Calculated properties

In experiments on CuSe (P63/mmc), the volume is 19.31 Å³/atom (diffraction). SevenNet-0 (machine-learned potential) gives copper(II) selenide (space group P4₂/mmc) a volume of 22 Å³/atom. PBE+D3(BJ) predicts that ordered GaTe₀.₅Se₀.₅ (space group P6̄m2) has a lattice constant a of 3.932 Å, a lattice constant c of 16.27 Å, a density of 5.275 g/cm³, a mean distance to the nearest neighbour of 2.512 Å, a shortest distance from Se to its first shell of neighbours of 2.525 Å and a longest distance from Se to its first shell of neighbours of 2.525 Å. PBE+U gives AgPdV₂F₁₁ (space group P1̄) a largest spin moment on one atom of 1.460 μB. DFT (PBEsol) gives α-germanium telluride (space group R3m) (+1.6% biaxial strain parallel to (112̄0), zero out-of-plane strain) an energy relative to the unstrained cell of 4.058 meV/atom and a mean in-plane stress, positive in tension of 1.564 GPa.